Computed values

MgZnO2 (P3m1) by GW (G0W0@PBE) -> calculated band-gap energy 3.52 eV [measured: MgZnO2 (alloy, P63mc): band gap 4.5 eV (film)]
sphalerite (ZnS), +1% [111] uniaxial strain, lateral dimensions fixed by GW (G0W0@PBE) -> calculated band-gap energy 3.30 eV [measured: unstrained ZnS (cubic, F-43m): band gap 3.8 eV (single crystal)]